crystal & symmetry & system & experiment & functional & remark & result \\
\hline
Cs₂TlBiF₆ & Fm3̄m, #225 & - & a = 9.727 Å (diffraction) & LDA & - & lattice constant a 9.521 Å; mass per unit volume 6.104 g/cm³; mean nearest-neighbour (NN) spacing 2.483 Å \\
Mn₃Sn & P6₃/mmc, #194 & magnetic ordering: ferromagnetic & - & GGA-PBEsol & - & lattice constant a 5.368 Å; unit-cell edge length c 4.246 Å; mass per unit volume 8.886 g/cm³; mean nearest-neighbour (NN) spacing 2.495 Å \\
W3Ru & P2/m & - & - & r²SCAN & - & lattice constant a 2.746 Å; length of lattice vector b 4.412 Å; unit-cell edge length c 5.189 Å; mass per unit volume 17.53 g/cm³; mean nearest-neighbour (NN) spacing 2.692 Å; conventional unit-cell parameter β 100.5 degrees \\
Mn & Fmmm & at 15 GPa & Mn (α, body-centered cubic, I-43m) at ambient pressure: density = 7.44 g/cm³ & GGA-PBE & - & lattice constant a 2.720 Å; length of lattice vector b 3.889 Å; unit-cell edge length c 3.966 Å; mass per unit volume 8.696 g/cm³; mean nearest-neighbour (NN) spacing 2.373 Å; shortest Mn nearest-neighbour distance 2.373 Å \\
tetragonal SrTiO₃ & I4/mcm, #140 & -1% (001) biaxial strain & unstrained SrTiO3 (I4/mcm): a = 5.511, c = 7.796 Å (diffraction); unstrained SrTiO3 (isometric, Pm-3m): density = 5.13 g/cm³ (single crystal) & GGA-PBE & - & lattice constant a 5.509 Å; unit-cell edge length c 7.963 Å; mass per unit volume 5.044 g/cm³; mean nearest-neighbour (NN) spacing 2.102 Å; shortest Sr nearest-neighbour distance 2.640 Å; longest Sr bond length in the first coordination shell 2.939 Å \\
K₂Ti₇Cr₂O₁₉ & C2/m, #12 & - & - & PBE+U & - & lattice constant a 12.64 Å; length of lattice vector b 3.812 Å; unit-cell edge length c 15.70 Å; conventional unit-cell parameter β 104.1 degrees \\
Ti₃VO₈ & P4̄m2, #115 & [001] axis strained uniaxially by -1.5% & - & GGA-PBE & - & lattice constant a 3.803 Å; unit-cell edge length c 9.486 Å; mass per unit volume 3.903 g/cm³; mean nearest-neighbour (NN) spacing 1.940 Å; shortest O nearest-neighbour distance 1.929 Å; longest O bond length in the first coordination shell 2.014 Å \\
Pb₃HgMgTe₅ & R3m, #160 & [0001] axis strained uniaxially by +2.4% & - & GGA-PBE & - & lattice constant a 4.473 Å; unit-cell edge length c 56.53 Å; mass per unit volume 7.550 g/cm³; mean nearest-neighbour (NN) spacing 3.148 Å; shortest Pb nearest-neighbour distance 3.241 Å; longest Pb bond length in the first coordination shell 3.320 Å \\
H4NF & P63mc & -1% biaxial strain in the (0001) plane & unstrained H4NF (solid, P63mc): density = 1.009 g/cm³ (298 K); unstrained H4NF (wurtzite (B4), P63mc): a = 4.441, c = 7.173 Å & LDA & - & lattice constant a 4.298 Å; unit-cell edge length c 7.132 Å; mass per unit volume 1.078 g/cm³; mean nearest-neighbour (NN) spacing 1.146 Å; shortest H nearest-neighbour distance 1.058 Å; longest H bond length in the first coordination shell 1.059 Å \\
In₂GaAlN₄ & P3m1, #156 & at a pressure of 3 GPa & - & GGA-PBE & - & lattice constant a 3.343 Å; unit-cell edge length c 11.00 Å; mass per unit volume 5.963 g/cm³; mean nearest-neighbour (NN) spacing 1.980 Å \\
BiSbAs₂O₈ & Pm, #6 & [001] axis strained uniaxially by +1% & - & rVV10 & - & lattice constant a 4.805 Å; length of lattice vector b 7.241 Å; unit-cell edge length c 5.262 Å; mass per unit volume 5.555 g/cm³; mean nearest-neighbour (NN) spacing 1.792 Å; shortest O nearest-neighbour distance 1.702 Å \\
NaLiC₂ & Imm2, #44 & +2% (010) biaxial strain & - & GGA-PBE & doubtful & lattice constant a 4.122 Å; shortest Li nearest-neighbour distance 2.276 Å; longest Li bond length in the first coordination shell 2.276 Å \\
NdCo₂GaSn & P4/nmm, #129 & - & - & GGA-PBE & - & lattice constant a 4.326 Å; unit-cell edge length c 9.818 Å \\
NbCr₂Si₆ & C222, #21 & +2% (001) biaxial strain & - & GGA-PBE & - & lattice constant a 4.701 Å; length of lattice vector b 8.041 Å; unit-cell edge length c 6.369 Å; mass per unit volume 5.040 g/cm³; mean nearest-neighbour (NN) spacing 2.482 Å; shortest Cr nearest-neighbour distance 2.451 Å \\
Co₃NiCu & R3m, #160 & [0001] axis strained uniaxially by +0.8% & - & GGA-PBEsol & - & lattice constant a 2.449 Å; unit-cell edge length c 30.64 Å; mass per unit volume 9.359 g/cm³; mean nearest-neighbour (NN) spacing 2.435 Å; shortest Cu nearest-neighbour distance 2.449 Å; longest Cu bond length in the first coordination shell 2.544 Å \\
Zr₄Co₂In₅ & P2/m, #10 & -1.5% (001) biaxial strain & - & GGA-PBEsol & - & lattice constant a 7.322 Å; length of lattice vector b 3.205 Å; unit-cell edge length c 9.062 Å; mass per unit volume 8.284 g/cm³; mean nearest-neighbour (NN) spacing 2.679 Å; shortest In nearest-neighbour distance 2.778 Å \\
ThCoGa₄ & Cmcm, #63 & [001] axis strained uniaxially by -1.5% & - & r²SCAN & - & lattice constant a 4.167 Å; length of lattice vector b 15.66 Å; unit-cell edge length c 6.457 Å; mass per unit volume 8.986 g/cm³; mean nearest-neighbour (NN) spacing 2.546 Å; shortest Ga nearest-neighbour distance 2.307 Å \\
CdMnSeTe & R3m, #160 & - & - & GGA-PBEsol & not the ground state & lattice constant a 4.361 Å; unit-cell edge length c 21.13 Å; mass per unit volume 5.353 g/cm³; mean nearest-neighbour (NN) spacing 2.622 Å \\
In₂GaAlS₅O & Cm, #8 & [010] axis strained uniaxially by -3.6% & - & r²SCAN & - & lattice constant a 15.70 Å; length of lattice vector b 3.455 Å; unit-cell edge length c 7.187 Å; mass per unit volume 4.415 g/cm³; mean nearest-neighbour (NN) spacing 2.259 Å; shortest S nearest-neighbour distance 2.236 Å \\
SiGe & Pm & - & - & GGA-PBE & - & lattice constant a 6.508 Å; length of lattice vector b 3.943 Å; unit-cell edge length c 6.829 Å; mass per unit volume 3.817 g/cm³; mean nearest-neighbour (NN) spacing 2.404 Å; conventional unit-cell parameter β 90.02 degrees \\
IrPd₂NiGe₂ & P4̄m2, #115 & - & - & GGA-PBE & - & lattice constant a 3.729 Å; unit-cell edge length c 6.435 Å; mass per unit volume 11.30 g/cm³; mean nearest-neighbour (NN) spacing 2.455 Å \\
HfNF & F-43m & - & - & GGA-PBEsol & - & lattice constant a 5.102 Å; mass per unit volume 10.58 g/cm³; mean nearest-neighbour (NN) spacing 2.209 Å \\
ZrRuCo₅Ge₆ & Cmm2, #35 & -1.5% (010) biaxial strain & - & GGA-PBEsol & - & lattice constant a 4.905 Å; length of lattice vector b 9.015 Å; unit-cell edge length c 7.609 Å; mass per unit volume 9.108 g/cm³; mean nearest-neighbour (NN) spacing 2.399 Å; shortest Zr nearest-neighbour distance 2.595 Å \\
T1-phase NaNbO3 & Cmcm & - & NaNbO3 (orthorhombic, Pbcm): density = 4.55 g/cm³ & GGA-PBEsol & - & lattice constant a 7.721 Å; length of lattice vector b 7.806 Å; unit-cell edge length c 7.812 Å; mass per unit volume 4.624 g/cm³; mean nearest-neighbour (NN) spacing 2.074 Å; shortest Nb nearest-neighbour distance 1.978 Å \\
Co₂C & Pnnm, #58 & +3.6% (001) biaxial strain & Co2C (Pnnm): a = 4.447, b = 4.371, c = 2.897 Å (X-ray powder diffraction, on the paper's own axes); unstrained Co2C (Pnnm): density = 7.76 g/cm³ & GGA-PBE & - & lattice constant a 4.516 Å; length of lattice vector b 4.519 Å; unit-cell edge length c 2.788 Å; mass per unit volume 7.579 g/cm³; mean nearest-neighbour (NN) spacing 1.892 Å; shortest C nearest-neighbour distance 1.892 Å \\
W₆Mo & R3̄, #148 & +4.5% (0001) biaxial strain & - & r²SCAN & - & lattice constant a 12.40 Å; unit-cell edge length c 2.662 Å; mass per unit volume 16.84 g/cm³; mean nearest-neighbour (NN) spacing 2.662 Å; shortest W nearest-neighbour distance 2.662 Å; longest W bond length in the first coordination shell 2.853 Å \\
BeZnS2 & P3m1 & - & - & GGA-PBE & - & lattice constant a 3.640 Å; unit-cell edge length c 6.029 Å; mass per unit volume 3.325 g/cm³; mean nearest-neighbour (NN) spacing 2.176 Å; shortest Zn nearest-neighbour distance 2.300 Å; longest Zn bond length in the first coordination shell 2.337 Å \\
MnSe & P6₃/mmc, #194 & - & a = 3.87, c = 6.3 Å (NiAs type, powder, 4.2 K, neutron diffraction); MnSe (Fm-3m): density = 5.59 g/cm³ & GGA-PBEsol & - & lattice constant a 3.677 Å; unit-cell edge length c 6.035 Å; mass per unit volume 6.292 g/cm³; mean nearest-neighbour (NN) spacing 2.605 Å \\
Ca₆AuAl & C2/m, #12 & - & - & GGA-PBE & - & lattice constant a 12.67 Å; length of lattice vector b 5.653 Å; unit-cell edge length c 7.868 Å; mass per unit volume 2.876 g/cm³; mean nearest-neighbour (NN) spacing 3.141 Å; conventional unit-cell parameter β 107.9 degrees \\
RbAgGeF₆ & P3m1, #156 & [0001] axis strained uniaxially by +1.6% & - & GGA-PBE & - & lattice constant a 5.756 Å; unit-cell edge length c 5.438 Å; mass per unit volume 4.043 g/cm³; mean nearest-neighbour (NN) spacing 2.031 Å; shortest Ge nearest-neighbour distance 1.831 Å; longest Ge bond length in the first coordination shell 1.845 Å \\
In₂Ga₂AlSb₅ & R3m, #160 & +0.75% (0001) biaxial strain & - & GGA-PBE & - & lattice constant a 4.553 Å; unit-cell edge length c 55.12 Å; mass per unit volume 5.058 g/cm³; mean nearest-neighbour (NN) spacing 2.744 Å; shortest Ga nearest-neighbour distance 2.692 Å; longest Ga bond length in the first coordination shell 2.756 Å \\
Ni₃Cu₃Sn₂ & Pmm2, #25 & - & - & r²SCAN & - & lattice constant a 4.265 Å; length of lattice vector b 5.376 Å; unit-cell edge length c 4.609 Å; mass per unit volume 9.493 g/cm³; mean nearest-neighbour (NN) spacing 2.582 Å \\